Computed values

HSE06 gives HgPbS2 (P-4m2) a volume of 30.6 Å³/atom.
SevenNet-0 (machine-learned potential) gives Ca2BiNbO6 (C2/m) ([010] axis strained uniaxially by -3%) a volume of 14.2 Å³/atom.
r2SCAN predicts that TaTi2 (Fd-3m) has a volume of 17.4 Å³/atom.
BLYP predicts that HgCdSSe (Cm) has a volume of 30.3 Å³/atom.
PBEsol gives TaOsAgO6 (P312) a volume of 12.4 Å³/atom.
PET-MAD-S 1.6 (machine-learned potential) predicts that LiAlSe2 (I4/mcm) has a volume of 21.4 Å³/atom.
Experimentally, Gd2Si2O7 (P-1) has a volume of 12.29 Å³/atom (diffraction). HSE12 gives gadolinium pyrosilicate (Gd2Si2O7) (C2/m) a volume of 13.4 Å³/atom.
PET-MAD-S 1.6 (machine-learned potential) predicts that W2MoSiC4 (P3m1) (P3m1 chemical order, 30% hetero-pairs) has a volume of 12.0 Å³/atom.
rVV10 gives OsS2Br12 (C2/m) (under 0.5 GPa pressure) a volume of 30.4 Å³/atom.
PBEsol predicts that Fe9Co2Pt (P4/mmm) has a volume of 11.5 Å³/atom.
r²SCAN+D3(BJ) predicts that Sb4SSe3Te2 (R3m) (under biaxial strain of -3% in the (0001) plane) has a volume of 27.4 Å³/atom.
SevenNet-0 (machine-learned potential) gives Na2ScInCl6 (R3) (R3 chemical order, 38% hetero-pairs) a volume of 28.1 Å³/atom.